DFT results

Cu2CdIn2Se5 [Cm], -0.8% biaxial strain in the (001) plane by r²SCAN -> volume 25.2 Å³ per atom
cubic sodium niobate, external pressure of 8 GPa by r²SCAN+D3(BJ) -> volume 11.8 Å³ per atom [observed: NaNbO3 (Pm-3m) at ambient pressure: volume 12.24 Å³/atom (diffraction)]
tetragonal CdSe₅Sn₄ [I4/mmm, no. 139] by r²SCAN -> volume 26.7 Å³ per atom
trigonal bismuth selenide [P31c, no. 159], -1% isotropic strain within the (101̄0) plane by PET-MAD-S 1.6 (machine-learned potential) -> volume 30.6 Å³ per atom [observed: unstrained Bi2Se3 (R-3m): volume 28.38 Å³/atom (diffraction)]
MnAgF6 [R-3] by r²SCAN -> volume 12.5 Å³ per atom
orthorhombic ordered Sn₀.₂₅Ge₀.₁₂₅Si₀.₆₂₅ [Amm2, no. 38] by r²SCAN -> volume 23.8 Å³ per atom
monoclinic CoCu₁₁ [C2/m, no. 12], +1.5% isotropic strain within the (010) plane by r²SCAN -> volume 11.7 Å³ per atom
PoBiBr [P3m1] by HSE06+D3 -> volume 35.9 Å³ per atom